Calculated properties

Q: What does PET-MAD-S 1.6 (machine-learned potential) give for Lu2NbVO8 (C2) (at 4.5 GPa)?
A: The cell volume per atom is 11.3 Å3/atom.

Q: What does SCAN give for Ba2Bi2O5 (P21/c)?
A: The cell volume per atom is 18.7 Å3/atom.

Task: estimate the HSE12s result for AuCu3-type Sn3Gd (remark: not the ground state).
Answer: cell volume per atom 26.1 Å3/atom
Measurements on Sn3Gd (Pm-3m) find a volume of 25.46 Å³/atom (diffraction).

Q: What does HSE give for hexagonal Ni3C (P6322) (biaxial ε_∥ = +2.25%, (10-10) plane)?
A: The cell volume per atom is 9.7 Å3/atom.

Q: What does GGA-PBEsol give for tetragonal In2PSb (P-4m2) (external pressure of 6 GPa)?
A: The cell volume per atom is 21.8 Å3/atom.

Q: What does rev-vdW-DF2 give for orthorhombic Al3InP3N (Pmm2)?
A: The cell volume per atom is 18.8 Å3/atom.

Task: estimate the rMS-RPBEl result for V2TiTa2C5 (R3m).
Answer: cell volume per atom 10.1 Å3/atom

Q: What does GGA-PBEsol give for rhombohedral Sc2O3 (R3m)?
A: The cell volume per atom is 12.1 Å3/atom.
Measurements on Sc2O3 (Ia-3) find a volume of 11.96 Å³/atom (diffraction).

Task: estimate the HSE06+D3(BJ) result for orthorhombic S (C2221).
Answer: cell volume per atom 24.0 Å3/atom
When S (Fddd) is measured, the volume is 25.78 Å³/atom (diffraction).

Q: What does PET-OMat-S (machine-learned potential) give for monoclinic CoHf4Se8 (C2/m)?
A: The cell volume per atom is 22.7 Å3/atom.

Task: estimate the r²SCAN result for monoclinic FeCa2N2 (C2/m) (remark: not the ground state).
Answer: cell volume per atom 15.2 Å3/atom

Task: estimate the HSE result for tetragonal CrMgSi4O10 (P4/ncc).
Answer: cell volume per atom 12.1 Å3/atom

Q: What does CHGNet 0.3.0 (machine-learned potential) give for Sr2Os4GeP3 (Amm2) (at 3 GPa)?
A: The cell volume per atom is 18.2 Å3/atom.

Task: estimate the GGA-PBEsol result for trigonal ZnHg5S2Te4 (P3m1) (uniaxial strain ∥ [1-100]: -1%).
Answer: cell volume per atom 30.2 Å3/atom

Task: estimate the LAK result for hexagonal Al3Pt2 (P63/mmc) (external pressure of 6 GPa).
Answer: cell volume per atom 16.6 Å3/atom

Task: estimate the LC-ωPBE result for antiperovskite SnBa3O (Pm-3m).
Answer: cell volume per atom 32.3 Å3/atom
When SnBa3O (Pm-3m) is measured, the volume is 32.34 Å³/atom (diffraction).